Calculated properties

W (Im-3m)
functional: rev-vdW-DF2
mean atomic volume: 15.9 A^3/atom
lab value: volume = 15.85 Å³/atom (diffraction)

ordered ZnS0.75Se0.25 (P-43m)
functional: PBE+D3
mean atomic volume: 20.2 A^3/atom

ordered Ga0.25Al0.75N (I-42m)
functional: SevenNet-0+D3(BJ) (machine-learned potential)
mean atomic volume: 10.7 A^3/atom

rock-salt SrS (Fm-3m)
functional: SevenNet-l3i5+D3(BJ) (machine-learned potential)
mean atomic volume: 26.9 A^3/atom
lab value: volume = 27.27 Å³/atom (diffraction)

C14 YOs2
functional: DFT (PBEsol)
mean atomic volume: 17.5 A^3/atom

NaHg2 (P6/mmm)
functional: DFT (LDA)
mean atomic volume: 22.0 A^3/atom
lab value: volume = 23.58 Å³/atom (diffraction)

B2NP (P-4m2), -1% uniaxial strain along [001]
functional: GFN1-xTB (tight binding)
mean atomic volume: 8.8 A^3/atom

Na (Im-3m)
functional: DFT (LDA)
mean atomic volume: 33.0 A^3/atom
lab value: volume = 37.98 Å³/atom (78 K, diffraction)

cubic GaAs, biaxial ε∥ = -1.5%, (001) plane
functional: Tersoff (force field)
mean atomic volume: 22.2 A^3/atom
lab value: unstrained GaAs (F-43m): volume = 22.59 Å³/atom (diffraction)

Ti2RuAl5 intermetallic (P4/mmm)
functional: DFT (PBEsol)
mean atomic volume: 15.1 A^3/atom

layered alpha-LiAlO2, biaxial ε∥ = +0.8%, (11-20) plane
functional: MACE-MPA-0 (machine-learned potential)
mean atomic volume: 8.4 A^3/atom
lab value: unstrained LiAlO2 (P41212): volume = 10.52 Å³/atom (diffraction)

calcium tin antimonide CaSn2Sb2 (P-3m1)
functional: DFT (PBEsol)
mean atomic volume: 30.9 A^3/atom

B2 CoAl (Pm-3m), biaxial ε∥ = -0.8%, (001) plane
functional: DFT (PBEsol)
mean atomic volume: 11.2 A^3/atom

antiperovskite Sc3BPb
functional: DFT (PBEsol)
mean atomic volume: 19.9 A^3/atom
lab value: volume = 19.75 Å³/atom (diffraction)

rutile-type PdF2 (P42/mnm)
functional: DFT (PBEsol)
mean atomic volume: 13.4 A^3/atom
lab value: volume = 13.64 Å³/atom (diffraction)

Li2CaGeO4 (I-42m)
functional: RPBE
mean atomic volume: 11.8 A^3/atom
lab value: volume = 10.89 Å³/atom (diffraction)